In3PSb2 (Imm2); MACE-MPA-0 (machine-learned potential); atomic volume: 32.5 Å³ per atom
BeBrCl (Pbam, no. 55); r2SCAN+rVV10; atomic volume: 24.2 Å³ per atom
ordered InAs$_{0.75}$Sb$_{0.25}$ (Amm2, no. 38); GGA-PBE; atomic volume: 31.0 Å³ per atom
Ta$_2$W$_2$Ge$_3$Si$_5$ (Pm, no. 6), uniaxially strained by +2.4% along [001]; GGA-PBEsol; atomic volume: 14.7 Å³ per atom
GeSnSSe (Amm2), at 6 GPa; PET-OMat-S (machine-learned potential); atomic volume: 21.2 Å³ per atom
lanthanum hafnium zirconium oxide La$_4$HfZr$_2$O$_{12}$ (R-3, no. 148); PET-OMat-S (machine-learned potential); atomic volume: 14.0 Å³ per atom
elemental silicon clathrate VIII, uniaxially strained by +2.4% along [001]; GGA-PBE; atomic volume: 22.7 Å³ per atom; vs lab value: unstrained Si (Fd-3m): volume = 20.02 Å³/atom (298 K, diffraction)
Dy4Co13C4 (Cmmm); GGA-PBE; atomic volume: 12.8 Å³ per atom
zirconium molybdenum sulfide ZrMoS$_4$ (P2/m, no. 10); rev-vdW-DF2; atomic volume: 19.4 Å³ per atom
Ni-Cu compound NiCu$_7$ (C2/m, no. 12); LDA; atomic volume: 10.7 Å³ per atom
Pt8Ge3Si5 (Pm), -1% biaxial strain in the (001) plane; GGA-PBE; atomic volume: 15.8 Å³ per atom
NaFeO$_2$ (sodium ferrite) (C2/m, no. 12), uniaxially strained by +2% along [001]; PET-OMat-S (machine-learned potential); atomic volume: 11.1 Å³ per atom; vs lab value: unstrained NaFeO2 (Pna21): volume = 13.60 Å³/atom (diffraction)
ruthenium iron silicide RuFeSi$_4$ (R-3m, no. 166); MACE-MPA-0 (machine-learned potential); atomic volume: 14.2 Å³ per atom
LaSO (Cmce), -0.75% biaxial strain in the (001) plane; PET-OMAD-S (machine-learned potential); atomic volume: 19.1 Å³ per atom; vs lab value: unstrained LaSO (Cmce): volume = 19.43 Å³/atom (diffraction)
RbAgGeF6 (P3m1), +0.8% uniaxial strain along [0001]; GGA-PBE; atomic volume: 17.2 Å³ per atom
Sn3SiO8 (Pmmm); rigid-ion Morse (force field); atomic volume: 11.1 Å³ per atom